4H-SiC cell containing 1 extra C and 2 extra N (structure no. 274687) by DFT (r2SCAN) → ΔE vs. initial structure -0.66 eV
AuBO3 (space group R-3) by r²SCAN+rVV10 → enthalpy of formation -1.23 eV per atom
ZrPd2Au (space group I4/mmm) by DFT (r2SCAN) → D_calc 12.45 g/cm3, energy above the lowest-energy combination of other phases 2 meV/atom, atomization energy per atom 5.08 eV per atom, DOS at E_F 0.33 per eV per atom
ScAl6 (space group Cmmm) by DFT (r2SCAN) → D_calc 2.94 g/cm3, energy above the lowest-energy combination of other phases 29 meV/atom, atomization energy per atom 3.90 eV per atom, DOS at E_F 0.35 per eV per atom
ZrGeO4 (space group I4_1/a), neutral O vacancy, O-rich by DFT (r2SCAN) → E_f 4.40 eV
LaAl2Ge2 (space group P-3m1) by DFT (PBE) → D_calc 4.92 g/cm3, energy above the lowest-energy combination of other phases -15 meV/atom, atomization energy per atom 4.19 eV per atom, DOS at E_F 0.38 per eV per atom
vacancy-ordered double perovskite K2TiCl6(210) surface by r²SCAN+rVV10 → specific surface energy 0.32 J/m^2
La3Mg3Ni2Au (space group P-6), (12-30) surface, no spin by DFT (r2SCAN) → specific surface energy 0.96 J/m^2
Y2ZrNi2 (space group R-3) by DFT (r2SCAN) → magnetic moment 0.00 μB/atom
cation-first GaInAsSb/InAs interface with InAs under +0.25% strain by VASP (PBE) (remark: positive if it keeps its carrier in the second material) → valence band offset (VBO) -0.326 eV, CBO 0.162 eV
La2ThGe2(001) surface (space group P4/mbm) by DFT (r2SCAN) → specific surface energy 1.09 J/m^2
LuRu2 (space group Fd-3m) by DFT (r2SCAN) (remark: the magnetic order is undecided) → magnetic moment 0.12 μB/atom
CaMo2N3 (space group R3m) by r²SCAN+rVV10 → enthalpy of formation -0.87 eV per atom
tetragonal Nb5Ge3 by DFT (r2SCAN) → enthalpy of formation -0.54 eV per atom
La2Zr2O7 (space group Fd-3m) by r²SCAN, at 300 K with vibrations → r2SCAN volume at 300 K including vibrational effects 14.54 Å³/atom; vs experiment: volume = 14.26 Å³/atom (diffraction)
GaAs with 10^18.85 beryllium dopant atoms per cubic centimetre, synthesized at 800 °C with the anion share set to 0.52 by VASP (PBEsol) → common logarithm of the number of holes per cubic centimeter 18.85, log10(compensating charge concentration [cm^-3]) 13.82, log10 of the solid solubility limit in atoms/cm³ 20.71, chemical potential excess over saturation -0.865 eV